First-principles data

Task: estimate the r²SCAN and HSE06 result for Ba2CuF6 [I4/mmm, no. 139].
Answer: ε(0) 14.4

Q: What does r²SCAN and r²SCAN+rVV10 give for bismuth(V) fluoride (BiF5) [I4/m, no. 87]?
A: The ε(0) is 7.2.

Task: estimate the r²SCAN result for norsethite barium magnesium carbonate [R-3c, no. 167].
Answer: ε(0) 10.3

Task: estimate the r²SCAN result for Ca2CdP2 [Cmc21].
Answer: ε(0) 16.3

Experimentally, YF3 (Pnma) has a static permittivity of 9.723 (along b, 295 K, polarized infrared reflectance).
Q: What does r²SCAN give for yttrium trifluoride (YF3) [Pm-3m, no. 221]?
A: The ε(0) is 6.0.

Q: What does r²SCAN give for CaMg2P2 [P-3m1, no. 164]?
A: The ε(0) is 13.4.

Q: What does r²SCAN+rVV10 and HSE06 give for CsGdZnSe3 [Cmcm, no. 63]?
A: The ε(0) is 10.2.

Q: What does r²SCAN give for Ga3O3(AsO4) [R3m]?
A: The ε(0) is 9.6.

Task: estimate the r²SCAN result for Ga5P3Se3 [Pmm2, no. 25].
Answer: ε(0) 11.0

Q: What does r²SCAN give for Ga4SiO8 [C2/m, no. 12]?
A: The ε(0) is 10.6.

Task: estimate the r²SCAN and HSE06 result for CuSbF7 [Imma].
Answer: ε(0) 4.2

Experiment gives TlPbI3 (Cmcm) a static permittivity of 35 (CaIrO3 type, single crystal).
Task: estimate the r²SCAN and r²SCAN+rVV10 result for thallium lead triiodide (TlPbI3) [Cmcm, no. 63].
Answer: ε(0) 20.5